compound; space group; system; lab value; method; remark; volume [Å3/atom]
Pb0.75Ir0.25O2; P42/mnm; random alloy; -; r2SCAN meta-GGA; -; 13
Lu0.125Sc0.875VO4; I41/amd; random alloy; -; r2SCAN meta-GGA; -; 12
alpha-quartz germanium oxide; P3121; -; volume = 13.53 Å³/atom (diffraction); r2SCAN meta-GGA; -; 14
PbxSr1−xTe (x = 0.257); Fm-3m; random mixed crystal; -; r2SCAN+rVV10; -; 36
GdVxAl1−xO3 (x = 0.125); Pnma; random mixed crystal; -; r2SCAN+U; -; 11
M'-type lutetium orthotantalate; -; -; volume = 11.92 Å³/atom (diffraction); r2SCAN meta-GGA; -; 12
Y4Zr3O12; P1; -; -; r2SCAN meta-GGA; -; 13
(CaxSr1−x)2N (x = 0.75); R-3m; random mixed crystal; -; r2SCAN+rVV10; -; 25
As2Te1.889Se1.111; C2/m; random mixed crystal; -; r2SCAN+rVV10; -; 28
BN1−xPx (x = 0.031); F-43m; random mixed crystal; -; r2SCAN meta-GGA; -; 6
rhombohedral palladium telluride Pd2Te3; R-3m; -; -; r2SCAN+rVV10; -; 23
Au0.746Pt0.254; Fm-3m; random alloy; -; r2SCAN meta-GGA; -; 17
monoclinic lithium aluminium amide (LiAl(NH2)4); P21/c; -; -; r2SCAN+rVV10; -; 8
tetragonal vanadium telluride VTe4; P4/mcc; -; -; r2SCAN+rVV10; -; 29
Ba2.238Ca0.762SnO; Pm-3m; random mixed crystal; -; r2SCAN+rVV10; HSE06's gap comes out narrower than the semilocal one, so one of them is wrong; 30
Cu1.083Ag1.917AsS4; Pmn21; random alloy; -; r2SCAN meta-GGA; -; 21
GaAl2Te3; C2/m; -; -; r2SCAN+rVV10; -; 31
Ag2V3TeS6; Pm; -; Ag2V3TeS6 (P-62m): volume = 17.74 Å³/atom (293 K, diffraction); r2SCAN meta-GGA; -; 18
GdAlxSc1−xO3 (x = 0.5); Pnma; random mixed crystal; -; r2SCAN meta-GGA; -; 11
trigonal germanium monophosphide (GeP); P-3m1; -; GeP (C2/m): volume = 20.75 Å³/atom (90 K, diffraction); r2SCAN+rVV10; -; 22
ZnSn(Sb1−xPx)2 (x = 0.375); I-42d; random mixed crystal; -; r2SCAN+rVV10; -; 28
Pb2CdO2IBr; Cm; -; -; r2SCAN+rVV10; -; 24
tetragonal AgCuHgGeS4; I-4; -; -; r2SCAN meta-GGA; -; 21
orthorhombic Ba-Sr-Ir compound Ba2SrIr; Cmmm; -; -; r2SCAN+rVV10; -; 47
tetragonal silver mercury aluminum telluride AgHg2AlTe4; I-42m; -; -; r2SCAN+rVV10; -; 32
monoclinic francium rhenium nitride Fr4ReN3; C2/c; -; -; r2SCAN+rVV10; -; 31
pyrite-type platinum dibismuthide; -; -; volume = 25.08 Å³/atom (diffraction); r2SCAN+rVV10; -; 25
tetragonal Ti-Mn-Pt compound TiMn2Pt; P4/mmm; -; -; r2SCAN meta-GGA; -; 15
FeCo1−xSix (x = 0.767); Pm-3m; random mixed crystal; -; r2SCAN meta-GGA; -; 10
monoclinic Sc6Te2Se; C2/m; -; -; r2SCAN meta-GGA; -; 23
orthorhombic erbium silver selenide ErAgSe2; P212121; -; volume = 24.69 Å³/atom (diffraction); r2SCAN meta-GGA; -; 24
SrPdP; P63/mmc; -; -; r2SCAN meta-GGA; -; 22